Calculated properties

crystal & space group & system & measured & theory & average volume per atom [Å³/atom] \\
\hline
MgGaAlO$_4$ & R3m, #160 & - & - & MACE-MPA-0 (machine-learned potential) & 10.6 \\
cubic perovskite SnPbO$_3$ & - & at 4 GPa, started as Pm-3m & SnPbO3 (Fd-3m) at ambient pressure: volume 15.39 Å³/atom (diffraction) & DFT-PBE & 13.6 \\
NbTiN$_2$ & P4/mmm, #123 & -0.8% biaxial strain in the (001) plane & - & PET-OMAD-S (machine-learned potential) & 9.8 \\
wurtzite CuCl & P63mc & +1.6% uniaxial strain along [1-100] & unstrained CuCl (P63mc): volume 21.25 Å³/atom (diffraction) & revPBE & 21.7 \\
ordered Zr$_{0.5}$Ti$_{0.5}$Si & Pmn2$_1$, #31 & -0.5% biaxial strain in the (001) plane & - & PET-OMat-S (machine-learned potential) & 16.3 \\
NiTa$_2$S$_5$ & Cmcm, #63 & +0.5% biaxial strain in the (010) plane & - & DFT (LDA) & 18.1 \\
MgCu2-type Ni$_2$Sc & - & - & volume 13.72 Å³/atom (diffraction) & DFT-PBE & 13.8 \\
cubic CoSe$_2$ & Pa$\bar{3}$, #205 & -1% uniaxial strain along [111] & unstrained CoSe2 (Pa-3): volume 16.76 Å³/atom (diffraction) & DFT-PBE & 16.7 \\
ZnMnPI & Cm, #8 & +2.25% biaxial strain in the (010) plane & - & PET-OMat-S (machine-learned potential) & 27.8 \\
merenskyite (PdTe$_2$) & - & +1.2% biaxial strain in the (0001) plane & unstrained PdTe2 (P-3m1): volume 23.90 Å³/atom (113 K, diffraction) & DFT-r2SCAN & 25.3 \\
SnZrSr$_2$O$_6$ & I4/m, #87 & -0.75% biaxial strain in the (001) plane & - & DFT-r2SCAN & 13.5 \\
CuSbF2Cl2 & Pmn21 & - & - & SevenNet-l3i5+D3(BJ) (machine-learned potential) & 18.4 \\